Calculated properties

According to r2SCAN meta-GGA, Pd₈Te (301) [I4/mmm] has a work function of 5.01 eV.
At the r2SCAN+rVV10 level, Ga₂MnSe₄ [I4̄] shows a calculated band gap of 2.08 eV. When it is measured, the band gap is 2.67 eV (defective chalcopyrite, single crystal, 0 K, temperature-dependent optical absorption).
According to r2SCAN meta-GGA, NTi has a resistivity at 300 K of a square wire 8 nm wide in r2SCAN, with any correction for spin-orbit coupling of 20.9 μΩ cm, a Drude lifetime of the electrons at 300 K in r2SCAN, with any correction for spin-orbit coupling of 4.8 fs, a phonon-limited resistivity at 77 K by Ziman's formula in r2SCAN, with any correction for spin-orbit coupling of 1.17 μΩ cm, a plasma energy in r2SCAN, with any correction for spin-orbit coupling of 7.86 eV, a rise of the phonon-limited resistivity with temperature at 300 K in r2SCAN, with any correction for spin-orbit coupling of 0.435 % per K and a ratio of the highest to the lowest resistivity by direction of 1.00.
According to r2SCAN+rVV10, the (0001) surface of As2TeSe2 [R3m] has a surface energy of 0.20 J/m².
According to Boltzmann equation in r2SCAN+rVV10, GaGeI [Cmcm] has a share of the lattice thermal conductivity that is tunnelling between modes at 300 K by the Boltzmann equation in r2SCAN of 0.76 %, a ratio of the best direction's lattice thermal conductivity to the worst's at 300 K by the Boltzmann equation in r2SCAN of 13.34, a lattice thermal conductivity in its worst direction at 300 K by the Boltzmann equation in r2SCAN of 0.75 W/(m K), a mean width of the phonons, as a share of their frequency, at 300 K by the Boltzmann equation in r2SCAN of 1.11 %, a mean lattice thermal conductivity at 300 K by the Boltzmann equation in r2SCAN of 5.63 W/(m K) and a mean lattice thermal conductivity in r2SCAN with dispersion forces at 300 K in grains of 20 nm of 2.42 W/(m K).
According to PBEsol with the coupling to phonons, InNTi₂ MAX phase has a Sommerfeld coefficient γ of 7.19 mJ/(mol K²).
At the r2SCAN meta-GGA level, Hf₂SbZr [Cmcm] shows an energy of formation of -0.49 eV per atom.
At the r2SCAN meta-GGA level, GeN₃Ti₄ [P6₃/mmc] shows a lowest plasma frequency of any direction of 4.17 eV, a highest plasma frequency of any direction of 4.41 eV, a plasma frequency along a of 4.41 eV, a plasma frequency along b of 4.41 eV, a plasma frequency along c of 4.17 eV and a root-mean-square Fermi velocity of 4.26 10⁵ m/s.
At the r2SCAN meta-GGA level, ordered Ga₀.₅Al₀.₅Sb [P4̄m2] shows a volume of 29.2 Å³ per atom.
At the HSE06 with spin-orbit coupling level, CuInSe₄Sn [I4̄] shows a density-of-states mass of the n side's electrons of 0.21 mₑ and a calculated excess of its least direct gap over that gap of 0.00 eV.
At the HSE06 hybrid DFT level, BeCu₂Se₄Sn [I4̄] shows a volume of 21.7 Å³ per atom.
At the r2SCAN meta-GGA level, Y5SnTe4 [I4/m] shows a volume of 29.6 Å³ per atom.
According to derived from AMSET without the carriers' screening of phonons (r2SCAN's bands fitted to HSE06's, with spin-orbit coupling), and from the phonons' Boltzmann equation (r2SCAN), SSc₂Se₂ [Fddd] (temperature: 600, bands: hse06, carriers: electrons, doping: 19) has a peak figure of merit with electrons at 600 K for the lattice scaled from 300 K of 0.253.
According to Boltzmann equation in the hybrid HSE06, Au3GeP7 [P21/m] (remark: without scattering by electrons; metallic, and in good metals electrons carry most of the heat; the lattice part leaves out scattering by electrons, so may be too high) has a ratio of the lattice thermal conductivity in HSE06 at 300 K in the best direction to that in the worst of 1.5, a lattice thermal conductivity in HSE06 at 300 K in the worst direction of 1.34 W/(m K) and a mean lattice thermal conductivity at 300 K by the Boltzmann equation in HSE06 of 1.59 W/(m K).
At the r2SCAN meta-GGA level, ScHfPd6 [P4/mmm] shows a bulk modulus of 177 GPa.
At the r2SCAN meta-GGA level, N₂U [Fm3̄m] shows a shear modulus of 102 GPa and a Young's modulus of 272 GPa.